DFT-PBE run on rutile TaO2 (space group P42/mnm) finished: ρ_calc = 9.822 g/cc, mean distance to the closest neighbouring atom = 2.025 angstrom, lattice parameter along the a axis = 4.996 angstrom, unit cell dimension c = 2.884 angstrom, Ta-site bond length averaged over the 6 nearest neighbours = 2.066 angstrom [observed: density = 10 g/cm³ (tetragonal, 298 K), a = 4.709, c = 3.065 Å (tetragonal)]
DFT-PBE run on ZrVC2 (space group R-3m) finished: ρ_calc = 6.306 g/cc, mean distance to the closest neighbouring atom = 2.184 angstrom, lattice parameter along the a axis = 3.144 angstrom, unit cell dimension c = 15.34 angstrom, V-site bond length averaged over the 6 nearest neighbours = 2.145 angstrom
DFT-PBE run on ScIrPd (space group Imma) finished: ρ_calc = 11.11 g/cc, mean distance to the closest neighbouring atom = 2.761 angstrom, lattice parameter along the a axis = 5.175 angstrom, b = 5.275 angstrom, unit cell dimension c = 7.524 angstrom, Ir-site bond length averaged over the 6 nearest neighbours = 2.637 angstrom
DFT-PBEsol run on Al3BSb2As2 (space group Pmm2) finished: ρ_calc = 4.322 g/cc, mean distance to the closest neighbouring atom = 2.418 angstrom, lattice parameter along the a axis = 3.990 angstrom, b = 4.011 angstrom, unit cell dimension c = 11.65 angstrom, Sb-site bond length averaged over the 4 nearest neighbours = 2.544 angstrom
DFT-PBE run on IrPd7Ge2Si6 (space group Pm) finished: ρ_calc = 8.460 g/cc, mean distance to the closest neighbouring atom = 2.456 angstrom, lattice parameter along the a axis = 5.668 angstrom, b = 3.483 angstrom, unit cell dimension c = 12.44 angstrom, β (conventional cell) = 90.23 degrees
PBE+D3(BJ) run on Ca2O (space group R-3m) finished: ρ_calc = 2.536 g/cc, mean distance to the closest neighbouring atom = 2.451 angstrom, lattice parameter along the a axis = 3.515 angstrom, unit cell dimension c = 17.65 angstrom, O-site bond length averaged over the 6 nearest neighbours = 2.451 angstrom
PBE+D3(BJ) run on CaCl2 (calcium chloride) (space group R-3m) finished: ρ_calc = 2.261 g/cc, mean distance to the closest neighbouring atom = 2.747 angstrom, lattice parameter along the a axis = 4.114 angstrom, unit cell dimension c = 16.68 angstrom, Ca-site bond length averaged over the 6 nearest neighbours = 2.747 angstrom [observed: CaCl2 (Pnnm): density = 2.1 g/cm³ (298 K)]
DFT-r2SCAN run on La2CoIn8 (space group P4/mmm) finished: ρ_calc = 7.654 g/cc, mean distance to the closest neighbouring atom = 3.049 angstrom, lattice parameter along the a axis = 4.678 angstrom, unit cell dimension c = 12.44 angstrom, Co-site bond length averaged over the 8 nearest neighbours = 2.738 angstrom
r²SCAN+D3(BJ) run on Hf2CSe2 (space group I4/mmm) finished: ρ_calc = 7.897 g/cc, mean distance to the closest neighbouring atom = 2.421 angstrom, lattice parameter along the a axis = 4.367 angstrom, unit cell dimension c = 11.62 angstrom, Se-site bond length averaged over the 4 nearest neighbours = 2.777 angstrom
DFT-PBEsol run on layered perovskite strontium orthotitanate finished: ρ_calc = 5.069 g/cc, mean distance to the closest neighbouring atom = 2.100 angstrom, lattice parameter along the a axis = 3.876 angstrom, unit cell dimension c = 12.52 angstrom, Ti-site bond length averaged over the 6 nearest neighbours = 1.953 angstrom [observed: density = 4.7 g/cm³, a = 3.89, c = 12.7 Å (Ruddlesden-Popper)]
DFT-r2SCAN run on Pb3Se2Te (space group C2/m), C2/m ordering finished: ρ_calc = 8.036 g/cc, mean distance to the closest neighbouring atom = 3.104 angstrom, lattice parameter along the a axis = 7.713 angstrom, b = 13.37 angstrom, unit cell dimension c = 7.714 angstrom, β (conventional cell) = 109.5 degrees
DFT-PBEsol run on CrWHfN3 (space group P3m1) (remark: not the ground state) finished: ρ_calc = 12.72 g/cc, mean distance to the closest neighbouring atom = 2.119 angstrom, lattice parameter along the a axis = 3.052 angstrom, unit cell dimension c = 7.385 angstrom, W-site bond length averaged over the 6 nearest neighbours = 2.168 angstrom
DFT-PBE run on Ba2AlTaO6 (barium aluminum tantalate) (space group P4/mmm) finished: ρ_calc = 7.234 g/cc, mean distance to the closest neighbouring atom = 2.153 angstrom, lattice parameter along the a axis = 4.041 angstrom, unit cell dimension c = 8.134 angstrom, Al-site bond length averaged over the 6 nearest neighbours = 2.039 angstrom
DFT-PBEsol run on Zn2HfSiO6 (space group R3) finished: ρ_calc = 7.254 g/cc, mean distance to the closest neighbouring atom = 1.862 angstrom, lattice parameter along the a axis = 5.053 angstrom, unit cell dimension c = 13.46 angstrom, Si-site bond length averaged over the 6 nearest neighbours = 1.807 angstrom
rVV10 run on KSbSTe (space group Pmm2) finished: ρ_calc = 4.196 g/cc, mean distance to the closest neighbouring atom = 2.939 angstrom, lattice parameter along the a axis = 4.311 angstrom, b = 6.140 angstrom, unit cell dimension c = 14.38 angstrom, average K-site bond length (first coordination sphere) = 3.090 angstrom
DFT-PBE run on ScFe3Pt3P4 (space group Amm2), spins alternating (001) planes finished: ρ_calc = 10.32 g/cc, mean distance to the closest neighbouring atom = 2.307 angstrom
PBE+D3(BJ) run on KYTiTaO6 (space group P4mm) finished: ρ_calc = 6.075 g/cc, mean distance to the closest neighbouring atom = 2.103 angstrom, lattice parameter along the a axis = 3.967 angstrom, unit cell dimension c = 7.866 angstrom, Ti-site bond length averaged over the 5 nearest neighbours = 1.982 angstrom
DFT-PBEsol run on HfTi3Se8 (space group I-42m) finished: ρ_calc = 6.138 g/cc, mean distance to the closest neighbouring atom = 2.504 angstrom, lattice parameter along the a axis = 6.288 angstrom, unit cell dimension c = 13.05 angstrom, average Ti-site bond length (first coordination sphere) = 2.718 angstrom
DFT-PBE run on CaZn3O4 (space group Amm2) finished: ρ_calc = 4.377 g/cc, mean distance to the closest neighbouring atom = 2.011 angstrom, lattice parameter along the a axis = 3.408 angstrom, b = 7.996 angstrom, unit cell dimension c = 8.360 angstrom, Ca-site bond length averaged over the 4 nearest neighbours = 2.209 angstrom
DFT-PBE run on CdHgSeTe (space group Pmm2) finished: ρ_calc = 6.460 g/cc, mean distance to the closest neighbouring atom = 2.756 angstrom, lattice parameter along the a axis = 4.558 angstrom, b = 4.566 angstrom, unit cell dimension c = 6.418 angstrom, shortest Hg nearest-neighbor distance = 2.750 angstrom
DFT-PBE run on rock-salt lanthanum bismuthide finished: ρ_calc = 7.837 g/cc, mean distance to the closest neighbouring atom = 3.328 angstrom, lattice parameter along the a axis = 6.656 angstrom, Bi-site bond length averaged over the 6 nearest neighbours = 3.328 angstrom [observed: a = 6.579 Å (NaCl type)]
DFT-r2SCAN run on HfSiO4 (hafnium orthosilicate) (space group R-3m) finished: ρ_calc = 8.113 g/cc, mean distance to the closest neighbouring atom = 1.942 angstrom, lattice parameter along the a axis = 3.531 angstrom, unit cell dimension c = 15.39 angstrom, Si-site bond length averaged over the 8 nearest neighbours = 2.016 angstrom [observed: HfSiO4 (hafnon, zircon type, I41/amd): density = 7 g/cm³]
DFT-PBEsol run on Ag2PbGeS4 (space group Aem2) finished: ρ_calc = 5.454 g/cc, mean distance to the closest neighbouring atom = 2.359 angstrom, lattice parameter along the a axis = 7.141 angstrom, b = 7.573 angstrom, unit cell dimension c = 14.05 angstrom
DFT-PBEsol run on Ti2NbMoS8 (space group C2/m) finished: ρ_calc = 4.152 g/cc, mean distance to the closest neighbouring atom = 2.411 angstrom, lattice parameter along the a axis = 11.43 angstrom, b = 6.867 angstrom, unit cell dimension c = 6.625 angstrom, β (conventional cell) = 123.7 degrees
DFT-PBEsol run on TiZrO4 (space group R-3m) finished: ρ_calc = 5.651 g/cc, mean distance to the closest neighbouring atom = 2.084 angstrom, lattice parameter along the a axis = 3.510 angstrom, unit cell dimension c = 16.77 angstrom, Ti-site bond length averaged over the 8 nearest neighbours = 2.097 angstrom [observed: TiZrO4 (orthorhombic, Pbcn): density = 5.06 g/cm³]
DFT-PBEsol run on CuCoNi2Al4 (space group Pmmm) finished: ρ_calc = 6.081 g/cc, mean distance to the closest neighbouring atom = 2.473 angstrom, lattice parameter along the a axis = 2.859 angstrom, b = 5.743 angstrom, unit cell dimension c = 5.783 angstrom, Cu-site bond length averaged over the 8 nearest neighbours = 2.521 angstrom
DFT-PBEsol run on Mg2PdAl (space group F-43m) finished: ρ_calc = 4.611 g/cc, mean distance to the closest neighbouring atom = 2.771 angstrom, lattice parameter along the a axis = 6.400 angstrom, Mg-site bond length averaged over the 8 nearest neighbours = 2.771 angstrom
DFT-r2SCAN run on pyrochlore Y2Hf2O7 (space group Fd-3m), -1% uniaxial strain along [001] finished: ρ_calc = 7.598 g/cc, mean distance to the closest neighbouring atom = 2.110 angstrom, shortest center-to-vertex distance in the O coordination polyhedron = 2.055 angstrom, longest center-to-vertex distance in the O coordination polyhedron = 2.256 angstrom, average strain perpendicular to the loading direction = 0.248 %
PBE+D3(BJ) run on NbS2 (niobium disulphide) (space group P-3m1) finished: ρ_calc = 4.765 g/cc, mean distance to the closest neighbouring atom = 2.469 angstrom, lattice parameter along the a axis = 3.320 angstrom, unit cell dimension c = 5.732 angstrom, S-site bond length averaged over the 3 nearest neighbours = 2.469 angstrom [observed: NbS2 (P-3m1): a = 3.42, c = 5.938 Å (film, 293 K, synchrotron powder XRD); NbS2 (phase not stated): density = 4.4 g/cm³]
DFT-PBE run on K2TiAs2 (space group Ibam) finished: ρ_calc = 2.851 g/cc, mean distance to the closest neighbouring atom = 2.847 angstrom, lattice parameter along the a axis = 7.277 angstrom, b = 13.49 angstrom, unit cell dimension c = 6.548 angstrom, Ti-site bond length averaged over the 4 nearest neighbours = 2.487 angstrom
DFT-PBE run on Pb2ZrHfO6 (space group P4mm) finished: ρ_calc = 8.792 g/cc, mean distance to the closest neighbouring atom = 2.153 angstrom, lattice parameter along the a axis = 4.155 angstrom, unit cell dimension c = 8.534 angstrom
DFT (LDA) run on NiPd (space group R-3m) finished: ρ_calc = 11.09 g/cc, mean distance to the closest neighbouring atom = 2.563 angstrom, lattice parameter along the a axis = 2.630 angstrom, unit cell dimension c = 12.39 angstrom, Pd-site bond length averaged over the 12 nearest neighbours = 2.596 angstrom